Computed values

Crystal, Symmetry, System, Functional, Remark, Result, measured
hexagonal Laves phase MgIr2(10-10) surface, -, 8.9 Å slab, DFT (r2SCAN), -, WF 4.13 eV, -
Ba3ZrRu2O9, P63/mmc, "Bi_Ru, 1/4 substitution", HISS, -, density of electronic states g(E) within roughly 0.4 eV on either side of the Fermi level 0.164 states/eV per atom, -
rhombohedral BiFeO3, R3c, "K substituting for Bi, 1 in 8", DFT (PBEsol), -, net magnetic moment of the simulation cell (spin only) 2 Bohr magnetons; largest local magnetic moment (spin contribution) 3.347 Bohr magnetons, -
ordered Ga0.5Al0.5BAs2, Amm2, "Zn_Ga, 1/4 substitution", hybrid DFT (HSE06), -, calculated largest spacing between adjacent energy levels near the Fermi level 0.878 eV; calculated energy gap between occupied and unoccupied states 0.000 eV, -
Ir3Ge, I4/mcm, "(101) surface, 4.4 Å film", r2SCAN+SOC, doubtful: it includes the strain energy of another functional's geometry, γ_surf 1.95 J/m^2, -
La2Ir3RhSi4, C222, "Al_Si (next to 4 Ir and 1 Si), 1/12 substitution", hybrid DFT (HSE06), -, density of electronic states g(E) within roughly 0.4 eV on either side of the Fermi level 0.287 states/eV per atom, -
Zr7TiN8, P4/mmm, "neutral N vacancy (site 4 of 4), 32-atom cell, from the pure elements", PET-MAD-S 1.6 (machine-learned potential), -, E_form 3.02 eV, -
SrBiCuS3, Cmcm, -, PET-OMat-S (machine-learned potential), -, cell volume per atom 23.0 Å³/atom, -
CsPdC2N2Br, I4/mmm, -, optPBE-vdW, -, direction-averaged hole mass m_h (harmonic mean) 1.044 m_e, -
HZn2BO4, P21, "Si substituting for B, 12.5% Si", hybrid DFT (HSE06), -, calculated largest spacing between adjacent energy levels near the Fermi level 2.331 eV; calculated energy gap between occupied and unoccupied states 2.087 eV; net magnetic moment of the simulation cell (spin only) 1 Bohr magnetons; largest local magnetic moment (spin contribution) 0.111 Bohr magnetons, "undoped HZn2BO4 (P21): band gap 5.33 eV (powder, 295 K, diffuse reflectance)"
CaF2, Fm-3m, "Rh_Ca, 1/8 substitution", r2SCAN+SOC, -, net magnetic moment of the simulation cell (spin only) 2.987 Bohr magnetons; largest local magnetic moment (spin contribution) 2.558 Bohr magnetons; maximum absolute site-resolved orbital moment m_orb 0.219 Bohr magnetons, -
ScRuNiZn, F-43m, "La_Sc, 1/8 substitution", r2SCAN+SOC, -, density of electronic states g(E) within roughly 0.4 eV on either side of the Fermi level 0.577 states/eV per atom, -
corundum-type In2O3, -, "P_In, 1/16 substitution", r2SCAN+rVV10, -, substitution energy E_sub 2.35 eV, -
corundum-type V2O3(11-20) surface, R-3c, 9.5 Å slab, vdW-DF-cx, doubtful: it includes the strain energy of another functional's geometry, γ_surf 1.71 J/m^2, -
AgHg2AlS4, Ama2, -, hybrid DFT (HSE06), -, heat of formation -0.49 eV atom⁻¹, -
Sr2FePbO6, P21/c, -, PBEsol+DMFT, not the ground state, maximum PM-phase persistent d-shell moment 3.785 Bohr magnetons; largest instantaneous d-shell moment m_inst 3.924 Bohr magnetons, -
Pd2In3, P-3m1, "Sn_Pd, 1/12 substitution", optB88-vdW, doubtful, density of electronic states g(E) within roughly 0.4 eV on either side of the Fermi level 0.274 states/eV per atom, -
ordered InP0.375Sb0.625, P4mm, "S_P (site 1 of 3), 1/6 substitution", r2SCAN+SOC, -, density of electronic states g(E) within roughly 0.4 eV on either side of the Fermi level 0.362 states/eV per atom, -
Y2VO5, C2/c, "N_O (site 2 of 5), 1/20 substitution", DFT (r2SCAN), -, net magnetic moment of the simulation cell (spin only) 3 Bohr magnetons; largest local magnetic moment (spin contribution) 0.754 Bohr magnetons, -
Ni6HfGe4, P-6m2, "Fe_Ni (11-fold site), 1/18 substitution", r2SCAN+rVV10, -, density of electronic states g(E) within roughly 0.4 eV on either side of the Fermi level 0.495 states/eV per atom, -
PdTl6, P4/mmm, -, DFT (r2SCAN), -, density of electronic states g(E) within roughly 0.4 eV on either side of the Fermi level 0.459 states/eV per atom, -
Ti2VO6, P42/mnm, "Ti_V[0], 36-atom supercell, elemental reference states", OFR2, doubtful: it includes the strain energy of another functional's geometry, E_form -2.19 eV, -
MnCo2Sn, P4/mmm, "Co_Mn[0], supercell size: 32 atoms", r2SCAN+rVV10, -, density of electronic states g(E) within roughly 0.4 eV on either side of the Fermi level 0.614 states/eV per atom; spin polarisation near the Fermi level -12.45 %; net magnetic moment of the simulation cell (spin only) 42.17 Bohr magnetons; largest local magnetic moment (spin contribution) 3.561 Bohr magnetons, -
MgTiCuIn(110) surface, P4mm, 6.4 Å slab, r2SCAN+rVV10, -, γ_surf 1.35 J/m^2, -